Q: What does WC give for trigonal TaWCN (P3m1, no. 156) (remark: doubtful: it includes the strain energy of another functional's geometry)?
A: The E_f is -0.65 eV/atom.

Task: estimate the MACE-MPA-0 (machine-learned potential) result for tetragonal NdYAu₂Bi₄ (P4mm, no. 99).
Answer: bulk modulus 57 GPa

Q: What does optB88-vdW give for 2H-WSe₂ (remark: without LO-TO splitting)?
A: The top zone-centre optical mode is 296 cm^-1.
Measurements on it find a highest zone-centre phonon of 310 cm⁻¹ (resonant Raman scattering).

Task: estimate the LDA result for hexagonal LiO (P63/mmc) (-1.5% biaxial strain in the (0001) plane) (remark: doubtful).
Answer: orientationally averaged effective hole mass (harmonic average) 2.797 m₀

Task: estimate the rVV10 result for tetragonal Fe₂OSe (P4/mmm, no. 123) (remark: not the ground state).
Answer: ν_VRH 0.257

Task: estimate the r2SCAN result for α-Ti₃AlC₂.
Answer: E_f -0.93 eV/atom

Q: What does r2SCAN give for rhombohedral HfSi₅N₈ (R3̄m, no. 166) (using the GeSi₅N₈ cell parameters) (remark: without LO-TO splitting)?
A: The top zone-centre optical mode is 1039 cm^-1.

Task: estimate the LDA result for cubic ReMn₂Sn (Fm3̄m, no. 225) (remark: doubtful; without LO-TO splitting).
Answer: top zone-centre optical mode 279 cm^-1